{"formula": "HfThBr8 (hafnium thorium bromide)", "sg": "I-4m2, #119", "xc": "DFT-PBEsol", "lowest zone-center optical phonon frequency (negative if imaginary) [cm⁻¹]": 15.76, "orientationally averaged electronic relative permittivity εr,∞": 5.165, "directionally averaged long-wavelength refractive index": 2.273, "ne − no": -0.151}
{"formula": "Mo3Rh5", "sg": "Amm2", "xc": "r2SCAN-L", "V/N [Å^3/atom]": 14.5}
{"formula": "defect chalcopyrite MgGa2Se4", "xc": "SevenNet-0 (machine-learned potential)", "formation energy [eV per atom]": -0.80}
{"formula": "Li2InCl3", "sg": "Immm", "xc": "DFT-PBEsol", "V/N [Å^3/atom]": 21.5}
{"formula": "TiTaAgC", "sg": "R3m", "xc": "DFT-PBEsol", "electronic DOS in a window of about ±0.2 eV centered on the Fermi energy [states/eV per atom]": 0.523, "⟨vF⟩ [10⁵ m/s]": 1.941, "isotropic shear modulus μ (Hill approximation) [GPa]": 61.64, "VRH Young's modulus [GPa]": 164.5, "elastic tensor component C11 [GPa]": 302.6, "elastic tensor component C12 [GPa]": 89.01}
{"formula": "intermetallic WTaRuNi", "sg": "Pmmm, #47", "xc": "DFT-HSE06", "electronic DOS in a window of about ±0.2 eV centered on the Fermi energy [states/eV per atom]": 0.565, "⟨vF⟩ [10⁵ m/s]": 5.903}
{"formula": "CdZn2S3 (cadmium zinc sulfide)", "sg": "I-4m2, #119", "case": "(001) biaxial strain, ε∥ = +3%, ε⊥ = 0", "xc": "DFT-PBEsol", "calculated smallest direct gap [eV]": 1.401}
{"formula": "AuMnSb (gold manganese antimonide)", "sg": "P4/nmm, #129", "xc": "DFT-PBEsol", "remark": "not the ground state", "electronic DOS in a window of about ±0.2 eV centered on the Fermi energy [states/eV per atom]": 0.632, "spin polarisation in the vicinity of the Fermi level [%]": -2.24, "largest on-site spin moment [Bohr magnetons]": 3.156, "lab value": "AuMnSb (F-43m): ordered moment = 4.2 μB (for Mn)"}
{"formula": "NbVW", "sg": "P-3m1", "case": "+1.8% shear strain between [0001] and [1-100]", "xc": "DFT-HSE06", "lowest zone-center optical phonon frequency (negative if imaginary) [cm⁻¹]": 131.7}
{"formula": "GaAlAsBi", "sg": "P3m1, #156", "xc": "PET-OMAD-S (machine-learned potential)", "remark": "without LO-TO splitting", "highest phonon wavenumber at q = 0 (without LO–TO splitting) [cm⁻¹]": 305}
{"formula": "TlInS2-II", "sg": "R-3m", "xc": "DFT-HSE06", "calculated smallest direct gap [eV]": 1.836, "lab value": "TlInS2 (monoclinic layered, C2/c): smallest direct gap = 2.28 eV (300 K, optical measurements)"}
{"formula": "PbO2 (lead oxide)", "sg": "I41/amd, #141", "case": "+3% (100) biaxial strain", "xc": "DFT-r2SCAN", "V/N [Å^3/atom]": 16.6, "lab value": "unstrained PbO2 (P42/mnm): volume = 13.88 Å³/atom (diffraction)"}
{"formula": "intermetallic PtAu4", "sg": "I4/m, #87", "xc": "DFT (LDA)", "electronic DOS in a window of about ±0.2 eV centered on the Fermi energy [states/eV per atom]": 0.319}
{"formula": "intermetallic ZrPtAg2", "sg": "Cmcm, #63", "xc": "MACE-MPA-0 (machine-learned potential)", "lowest zone-center optical phonon frequency (negative if imaginary) [cm⁻¹]": 29.79}
{"formula": "NbCo4Ag", "sg": "F-43m", "xc": "PBEsol+SOC", "electronic DOS in a window of about ±0.2 eV centered on the Fermi energy [states/eV per atom]": 1.412, "largest on-site spin moment [Bohr magnetons]": 0.869, "magnitude of the largest atomic orbital magnetic moment [Bohr magnetons]": 0.060}
{"formula": "Ga2Al3O8", "sg": "C2/m", "case": "+2% biaxial strain in the (010) plane, other dimensions held", "xc": "DFT-HSE06", "calculated band gap Eg [eV]": 0.00}
{"formula": "3R-NbS2", "case": "+1% (0001) biaxial strain", "xc": "r2SCAN+D3(BJ)", "electronic DOS in a window of about ±0.2 eV centered on the Fermi energy [states/eV per atom]": 0.971, "⟨vF⟩ [10⁵ m/s]": 2.077, "strain energy Es [meV atom⁻¹]": 3.180, "average in-plane stress (tensile positive) [GPa]": 2.468}
{"formula": "Sr2Ir2GaSi (strontium iridium gallium silicide)", "sg": "P4mm, #99", "xc": "r2SCAN-L", "electronic DOS in a window of about ±0.4 eV centered on the Fermi energy [states/eV per atom]": 0.483}
{"formula": "intermetallic Ta3CrRu4", "sg": "Im-3m, #229", "xc": "WC", "electronic DOS in a window of about ±0.2 eV centered on the Fermi energy [states/eV per atom]": 0.723, "spin polarisation in the vicinity of the Fermi level [%]": 44.02, "largest on-site spin moment [Bohr magnetons]": 2.870}
{"formula": "SrCa2SiCl2", "sg": "Immm, #71", "xc": "r2SCAN+rVV10", "remark": "without LO-TO splitting", "highest phonon wavenumber at q = 0 (without LO–TO splitting) [cm⁻¹]": 290}
{"formula": "HfPt2S6", "sg": "C2/m", "xc": "HSE06+D3(BJ)", "V/N [Å^3/atom]": 19.4}
{"formula": "intermetallic Ni3Pb", "sg": "P63/mmc, #194", "xc": "MS-B86bl", "electronic DOS in a window of about ±0.2 eV centered on the Fermi energy [states/eV per atom]": 0.725}
{"formula": "In4As3Bi", "sg": "P-43m, #215", "xc": "GFN1-xTB (tight binding)", "lowest zone-center optical phonon frequency (negative if imaginary) [cm⁻¹]": 12.23}
{"formula": "ordered Si0.5Ge0.25Sn0.25", "sg": "P3m1, #156", "case": "-3% (10-10) biaxial strain", "xc": "MGGAC", "electronic DOS in a window of about ±0.2 eV centered on the Fermi energy [states/eV per atom]": 0.076}
{"formula": "CsRbMg2Sb2 (cesium rubidium magnesium antimonide)", "sg": "P4mm, #99", "xc": "PET-MAD-S 1.6 (machine-learned potential)", "incompressibility [GPa]": 20}
{"formula": "intermetallic RuCuGa2", "sg": "P4/mmm, #123", "case": "lattice parameters set to RuIrGa2 values", "xc": "DFT-r2SCAN", "nearest-neighbor distance averaged over all atoms [angstrom]": 2.607, "average distance from the Cu site to its 8 nearest neighbors [angstrom]": 2.607}
{"formula": "CoIr3Sb4Te4", "sg": "R3, #146", "xc": "SevenNet-0 (machine-learned potential)", "V/N [Å^3/atom]": 22.4}
{"formula": "Ba2LaTaO6 (barium lanthanum tantalum oxide)", "sg": "C2/m, #12", "case": "pressure: 2.5 GPa", "xc": "DFT-HSE06", "calculated smallest direct gap [eV]": 5.290}
{"formula": "CuNbO3 (copper niobium oxide)", "sg": "C2/m, #12", "case": "+1% (001) biaxial strain", "xc": "DFT-r2SCAN", "lowest zone-center optical phonon frequency (negative if imaginary) [cm⁻¹]": 36.19}
{"formula": "K2Pd2PtTe4", "sg": "C2/m", "xc": "PET-OMAD-S (machine-learned potential)", "remark": "doubtful: the cell and its end members may not have kept one structure", "mixing energy relative to K2Pt3Te4 and K2Pd3Te4 in the Fmmm structure [meV atom⁻¹]": -0.820}
{"formula": "MgCdAl4O8", "sg": "F-43m", "xc": "DFT-HSE06", "calculated band gap Eg [eV]": 5.39}
{"formula": "CdPbF6", "sg": "R-3", "case": "-1.5% biaxial strain in the (0001) plane", "xc": "DFT (LDA)", "strain energy Es [meV atom⁻¹]": 0.865, "average in-plane stress (tensile positive) [GPa]": -0.690}